Calculated properties

DFT (PBE) predicts that KSmGeSe4 (P21) (remark: 4f levels left out) has a computed least direct gap of 1.63 eV. When it is measured, the band gap is 2.2 eV.
HSE06 hybrid DFT gives potassium triselenide (Cmc2$_{1}$, #36) a computed least direct gap of 1.63 eV.
r²SCAN+U gives KFe$_{3}$O$_{6}$ (C2/m, #12) a computed least direct gap of 0.99 eV.
HSE06 hybrid DFT gives PaSe$_{2}$Cl (P2$_{1}$/m, #11) a computed least direct gap of 1.27 eV.
HSE06 hybrid DFT predicts that actinium oxyiodide (P4/nmm, #129) has a computed least direct gap of 4.81 eV.
r2SCAN meta-GGA predicts that Cs$_{2}$MnPdF$_{6}$ (Fm$\bar{3}$m, #225) has a computed least direct gap of 0.96 eV.
HSE06 hybrid DFT predicts that Bi2O3 (P213) has a computed least direct gap of 3.90 eV. Measurements on Bi2O3 (β, tetragonal, P-421c) find a band gap of 2.58 eV.
HSE06 hybrid DFT gives CsRb3AuCl3 (Pm-3m) a computed least direct gap of 4.27 eV.
r2SCAN meta-GGA predicts that LiAg$_{3}$F$_{6}$ (R$\bar{3}$, #148) has a computed least direct gap of 0.44 eV.
r²SCAN+rVV10 predicts that CdPtCl$_{6}$ (R$\bar{3}$, #148) has a computed least direct gap of 1.72 eV.
HSE06 hybrid DFT predicts that Cs$_{2}$PoBr$_{6}$ (Fm$\bar{3}$m, #225) has a computed least direct gap of 3.44 eV.
r²SCAN+rVV10 predicts that CuCoSe2Br4 (Fdd2) has a computed least direct gap of 0.34 eV.
r²SCAN+rVV10 predicts that K2PdBr2F2 (Pmm2) has a computed least direct gap of 1.32 eV.
HSE06 hybrid DFT predicts that Ni$_{5}$V$_{2}$O$_{10}$F$_{2}$ (C2, #5) has a computed least direct gap of 2.08 eV.
r²SCAN+rVV10 predicts that Cu$_{2}$MoSe$_{4}$ (P$\bar{4}$2c, #112) has a computed least direct gap of 1.02 eV.
r2SCAN meta-GGA gives YMnO3 (P63cm) a computed least direct gap of 0.99 eV. In the lab, it shows an optical gap of 1.28 eV (hexagonal, single crystal, 298 K, absorption edge).
r²SCAN+rVV10 gives LiCrS$_{2}$ (R3m, #160) a computed least direct gap of 2.12 eV.
HSEsol predicts that Ba$_{2}$PCl (R$\bar{3}$m, #166) has a computed least direct gap of 1.76 eV, a density of 4.13 g/cm³ and an energy above competing phases of -41 meV/atom. In experiments on it, the density is 4.01 g/cm³ (anti-α-NaFeO2 type).
HSE06 hybrid DFT predicts that IrTeBr (P2$_{1}$/m, #11) has a computed least direct gap of 1.62 eV.
HSE06 hybrid DFT predicts that NaRhSe$_{2}$ (P$\bar{3}$m1, #164) has a computed least direct gap of 1.80 eV.
DFT (PBE) predicts that LiSr$_{2}$ReO$_{6}$ (I4/m, #87) has a computed least direct gap of 2.05 eV.
HSE06 hybrid DFT gives CsAs4O6F (C2/m) a computed least direct gap of 4.56 eV.
HSE06 hybrid DFT gives Mg5CdSb4 (P3m1) a computed least direct gap of 1.33 eV, a density of 4.57 g/cm³ and an energy above competing phases of 10 meV/atom.
HSE06 hybrid DFT gives LaLuS$_{3}$ (Pnma, #62) a computed least direct gap of 3.45 eV.